Simulation summary

With HSE06, we obtain for GeLa (100) (Cmcm) (t_film = 9.1 Å) (remark: doubtful: it includes the strain energy of another functional's geometry) a surface energy per unit area of 1.3 J m⁻².
Calculations on PdRh3 (P4/mmm) with PBEsol yield a formation energy per atom of 0.0 eV/atom.
Calculations on MgO4Os (010) (Cmmm) (t_film = 6.5 Å) with r2SCAN yield an average distance from each atom to its closest neighbor of 1.896 Å, a film thickness (nucleus to nucleus) of 5.984 Å and a min. internuclear distance of 1.832 Å.
With PBEsol, we obtain for a bromine-for-selenium substitution in a sheet of NbS3SeW (1-in-6 replacement) (remark: doubtful) a workfunction of 5.8 eV.
Calculations on a (111) film of IrRh3 (about 11 Å thick, with Sb for the outermost Ir) with HSE06 yield a calculated VBM–CBM gap of 0.0 eV.
With HSE06+D3(BJ), we obtain for a neutral missing gallium atom in GaInSSe (C2/m) (24-atom supercell, referenced to the pure elements) (remark: doubtful: it includes the strain energy of another functional's geometry) a ΔEf of 3.5 eV.
With TM, we obtain for Ag2Al (010) (P21/m) (t_film = 6.0 Å) a D(E) averaged from about 0.2 eV below to about 0.2 eV above EF of 0.303 states/eV per atom.
Experiment gives BiMnNa (P4/nmm) an ordered moment of 4.5 μB (for Mn, give or take 0.1, at 16 K, by neutron diffraction). Calculations on BiMnNa (P4/nmm) with r2SCAN yield a maximum spin magnetic moment on a single atom of 4.083 Bohr magnetons.
As measured, LaMnO3 (orthorhombic, Pnma) has an ordered moment of 3.7 μB (for Mn, 4.2 K). With v2-sregTM, we obtain for LaMnO3 (R-3c) a maximum spin magnetic moment on a single atom of 3.663 Bohr magnetons.
With HSEsol, we obtain for an indium-for-germanium substitution in GeO5Sr3 (I4/mcm) (1-in-4 replacement) a calculated largest spacing between adjacent energy levels near the Fermi level of 3.791 eV, a calculated energy gap between occupied and unoccupied states of 0.000 eV, a net μ_spin per cell of 1 Bohr magnetons and a maximum spin magnetic moment on a single atom of 0.248 Bohr magnetons.
Calculations on a nickel-for-chromium substitution in Cr2W (Fd-3m) (1-in-16 replacement) with MS-B86bl yield a D(E) averaged from about 0.4 eV below to about 0.4 eV above EF of 1.134 states/eV per atom.
With HSE06, we obtain for GeSi2 (Fmmm) a calculated largest spacing between adjacent energy levels near the Fermi level of 0.636 eV and a calculated energy gap between occupied and unoccupied states of 0.636 eV.
With HSE06, we obtain for the (11-20) surface of PdZnF6 (R-3) (5.0 Å film) a surface energy per unit area of 0.7 J m⁻².
With PBEsol, we obtain for AuInSn2 (R3m) a lowest q = 0 optical phonon frequency ν_opt (minus sign if imaginary) of 71.93 cm^-1.
With N12, we obtain for a strontium-for-sodium substitution (site 1 of 2) in MnNa2O4Si (Pc) (1-in-8 replacement) (remark: doubtful: it includes the strain energy of another functional's geometry) a substitutional energy of 0.3 eV.
With RS-DDH, we obtain for a phosphorus-for-nitrogen substitution in N4Ta2Zn (Fd-3m) (1-in-32 replacement) a calculated largest spacing between adjacent energy levels near the Fermi level of 1.052 eV and a calculated energy gap between occupied and unoccupied states of 1.052 eV.